Simulation summary

ordered Ge0.5Si0.5P [P3m1], at 0.5 gigapascals
functional: HSE
computed minimum direct band gap: 1.724 eV

AgPtAu2 [P-6m2]
functional: EAM (force field)
bulk modulus K: 150 GPa

AlGaHfMoO8 [Cm], -1.2% biaxial strain in the (010) plane
functional: HSE06@PBE
computed band gap: 3.5 eV

gamma-TiAl [P4/mmm], -1.2% (100) biaxial strain
functional: GGA-PBEsol
min. optical phonon freq. at Γ (imag. as negative): 278.5 1/cm

ThAl2 [P6/mmm], -1.2% axial strain in the [0001] direction
functional: LDA+SOC
D(E) averaged from about 0.2 eV below to about 0.2 eV above EF: 0.237 states/eV per atom
Fermi-surface average of vF: 4.216 10⁵ m/s

alpha-Zr [P63/mmc], at 2 GPa
functional: GGA-PBEsol
D(E) averaged from about 0.2 eV below to about 0.2 eV above EF: 1.002 states/eV per atom
direction-averaged Drude plasma frequency: 4.262 eV
ab-plane unscreened plasma frequency: 4.064 eV
Drude plasma frequency for light polarized along c: 4.631 eV
product of resistivity and electron mean free path, averaged over directions: 12.04 10⁻¹⁶ Ω m²
in-plane ρ0 × λ (⊥ c): 14.26 10⁻¹⁶ Ω m²

Pb2GeS3 [P-3m1], -1.2% biaxial strain in the (0001) plane
functional: GGA-PBE
remark: doubtful: the gap is so narrow that the bands may be crossed or inverted
computed minimum direct band gap: 0.183 eV

MoSi2-type Hf2Cu [I4/mmm]
functional: GGA-PBEsol
remark: without LO-TO splitting
highest optical phonon frequency at Γ: 162 1/cm

TiVPbS6, sheet
functional: revPBE
D(E) averaged from about 0.2 eV below to about 0.2 eV above EF: 0.252 states/eV per atom

ZnZrH6 [R-3m]
functional: PET-MAD-S 1.6 (machine-learned potential)
ΔEf: 0.0 eV/atom

Hf2Ti2VN5 [C2/m]
functional: r²SCAN
min. Hf–1NN distance: 2.112 Å
longest Hf bond length in the first coordination shell: 2.281 Å

sulvanite-type Cu3TaTe4
functional: GGA-PBEsol
min. optical phonon freq. at Γ (imag. as negative): 64.41 1/cm

Ru2TaSn [Fm-3m]
functional: GGA-PBEsol
remark: doubtful: the cell is unstable against strain in DFT
elastic tensor component C11: 184.8 GPa
elastic tensor component C12: 274.4 GPa
elastic tensor component C44: 73.17 GPa

ZrHf2C2N [P3m1], cell parameters taken from TiHf2C2N
functional: GGA-PBEsol
c-axis resistivity scaling figure of merit (ρ0λ): 19.67 10⁻¹⁶ Ω m²

PtSe [P4_2/mmc]
functional: GGA-PBEsol
ΔEf: -0.3 eV/atom

HfO2 [P4_2/nmc], at 10 gigapascals
functional: GGA-PBE
cell parameter a: 3.544 Å
lattice parameter c: 5.102 Å
ρ: 10.91 g/cm³
average nearest-neighbor distance: 2.061 Å
min. O–1NN distance: 2.061 Å
longest O bond length in the first coordination shell: 2.061 Å
experiment: HfO2 (phase not stated) at ambient pressure: density 10.108 g/cm³ (X-ray diffraction)

hexagonal CdSe, +3% strain along [11-20], no Poisson relaxation
functional: MACE-MPA-0+D3(BJ) (machine-learned potential)
remark: without LO-TO splitting
highest optical phonon frequency at Γ: 168 1/cm

CdZnSi2O6 [R3]
functional: GGA-PBEsol
atomic volume: 10 Å³/atom

zinc-blende Si0.5Ge0.5 [F-43m], [110]–[001] shear strain: +3.38%
functional: GFN1-xTB (tight binding)
remark: without LO-TO splitting
highest optical phonon frequency at Γ: 341 1/cm
experiment: Si0.5Ge0.5 (diamond-type random alloy, Fd-3m): highest zone-centre phonon 490 cm⁻¹ (film, 300 K, Raman scattering)

ordered HfS1.75Se0.25 [Pm]
functional: HSEsol
computed minimum direct band gap: 1.437 eV

In2Ga2Se3Te [Cm], +1% (100) biaxial strain
functional: DFT-LDA
E_strained − E_unstrained: 1.496 meV per atom
mean in-plane stress (negative in compression): 0.866 GPa

Sr2TiSnO6 [I4/m], -4.5% biaxial (100) strain at constant perpendicular cell length
functional: GGA-PBEsol
remark: doubtful
electron effective mass: 0.94 m_0

VSnSe4 [P-3m1], in the ferromagnetic phase
functional: DFT-LDA
atomic volume: 21 Å³/atom

In2Ga3P2As3 [Imm2], -3% axial strain in the [001] direction
functional: CHGNet 0.3.0 (machine-learned potential)
atomic volume: 24 Å³/atom

Rb4Pd3Ni3S8 [C2], -1% (001) biaxial strain
functional: GGA-PBEsol
remark: doubtful
electron effective mass: 1.00 m_0

tetragonal perovskite BaTiO3, at 2 gigapascals
functional: SCAN
atomic volume: 13 Å³/atom
experiment: BaTiO3 (P4mm) at ambient pressure: volume 12.86 Å³/atom (diffraction)

ScCu2InO4 [C2/m], -1% (001) biaxial strain
functional: DFT-LDA
longest In bond length in the first coordination shell: 2.181 Å
perpendicular strain ε⊥ along the (001) normal: 1.187 %

In4P2AsSb [R3m]
functional: PBEsol+D3(BJ)
min. optical phonon freq. at Γ (imag. as negative): 28.38 1/cm

Li3Ag [Fm-3m]
functional: MACE-MPA-0 (machine-learned potential)
atomic volume: 17 Å³/atom

AsGaS2Te [Imm2]
functional: r²SCAN
atomic volume: 28 Å³/atom

ScGaO3 [R32], at 8 gigapascals
functional: GGA-PBE
electron effective mass: 0.46 m_0

Pb2HfSnO6 [Pmm2], +1.2% (001) biaxial strain
functional: GGA-PBEsol
atomic volume: 14 Å³/atom